Calculated properties

According to DFT-HSE06, rhombohedral GeTe has a calculated E_g (direct) of 0.993 eV.
At the DFT-PBEsol level, PbCdS2 (P4/mmm) (with the lattice vectors of SnCdS2) shows a mean nearest-neighbor separation of 2.779 Å and a mean Pb-site bond distance (CN = 6) of 2.784 Å.
According to MACE-MPA-0 (machine-learned potential), CdHgSeTe (P3m1) has a lowest Γ-point phonon frequency excluding acoustic modes (imaginary reported as negative) of 30.72 cm⁻¹.
According to DFT (LDA), ordered Mg0.25Cd0.75O (P3m1) (uniaxially strained by -1% along [0001]) has an average transverse strain of 0.454 %.
According to WC, Ru2PtNiSi4 (Pm) (remark: doubtful: it includes the strain energy of another functional's geometry) has a formation energy of -0.63 eV atom⁻¹.
According to HSE06@PBE, InGa4AlP6 (R3) (+2% isotropic strain within the (0001) plane) has a calculated E_g (direct) of 1.730 eV.
According to DFT (LDA), TiPdSi2 (P21/m) (-1.2% isotropic strain within the (100) plane) has a calculated band gap of 0.00 eV.
At the WC level, ScGaN2 (P4/mmm) (on the lattice of ScInN2) (remark: doubtful) shows a DOS within ~0.2 eV of E_F of 0.061 states/eV per atom.
At the SevenNet-0+D3(BJ) (machine-learned potential) level, ordered AsSbSe0.5Te2.5 (R3m) shows a c44 of 11.40 GPa, a ν (Hill average) of 0.404, a longitudinal sound velocity v_l (polycrystalline) of 3.029 km/s, a speed of sound (shear waves, polycrystal) of 1.216 km/s and a Debye temperature from elastic constants of 134.5 K.
According to Tersoff (force field), GeSi5 (P3m1) (+0.75% isotropic strain within the (0001) plane) has an E_strain of 1.486 meV atom⁻¹ and an average of the two in-plane principal stresses (tension taken as positive) of 1.540 GPa.
At the DFT-PBE level, MoReS4 (P-6m2) (at 2 GPa) shows a DOS within ~0.2 eV of E_F of 0.556 states/eV per atom and a largest on-site spin moment of 0.000 μB.
Experiment gives CdGeAs2 (I-42d) a highest zone-centre phonon of 274 cm⁻¹ (at room temperature, by Raman scattering, on a slice of an ingot). At the DFT-r2SCAN level, chalcopyrite CdGeAs2 (I-42d) (+1.5% biaxial strain in the (001) plane) (remark: without LO-TO splitting) shows a maximum zone-center phonon frequency (no LO-TO splitting) of 259 cm⁻¹.
At the DFT (LDA) level, ZrWS3Te (P3m1) shows a volume per atom of 19.9 A^3/atom.
According to DFT-r2SCAN, InGa5N6 (Cm) (uniaxially strained by +2% along [001]) has an orientationally averaged effective hole mass (harmonic average) of 0.445 mₑ, an E_strain of 4.651 meV atom⁻¹ and a uniaxial stress (tension positive) of 6.334 GPa.
According to MACE-MPA-0 (machine-learned potential), Au2NiSn (F-43m) has a c11 of 114.0 GPa, a c12 of 126.0 GPa and a c44 of 21.25 GPa.
Measurements on unstrained ReSSe (alloy, P-1) find an optical gap of 1.39 eV (exciton peak in optical absorption). According to DFT (LDA), ReSSe (P63mc) (with the lattice vectors of WSSe) has a calculated band gap of 0.00 eV.
According to DFT-PBEsol, Pb2SbNbO6 (Amm2) (-1.2% biaxial strain in the (001) plane) has an average of the two in-plane principal stresses (tension taken as positive) of -0.987 GPa.
At the DFT-PBEsol level, Pt2NiCu3 (P-3m1) (-2% isotropic strain within the (0001) plane) shows a magnetization M of 0.14 Bohr magnetons per atom.
According to DFT-PBE, CoNiSi4 (R-3m) has a formation energy of -0.44 eV atom⁻¹.
At the DFT-r2SCAN level, ordered Ge0.75Si0.25O2 (C2) (-0.8% isotropic strain within the (010) plane) shows a calculated E_g (direct) of 4.282 eV.
At the DFT-PBE level, TiNiSi2 (P4/mmm) (+3% isotropic strain within the (001) plane) shows a calculated band gap of 0.00 eV.
At the PET-MAD-S 1.6 (machine-learned potential) level, TiTaNb2N4 (P3m1) shows a formation energy of -1.49 eV atom⁻¹.
At the WC level, ordered Mg2Ge0.5Si0.5O4 (P3m1) (+0.75% isotropic strain within the (10-10) plane) shows a calculated E_g (direct) of 3.823 eV.
According to DFT-PBEsol, Li13Sn5 (P-3m1) has a formation energy of -0.44 eV atom⁻¹.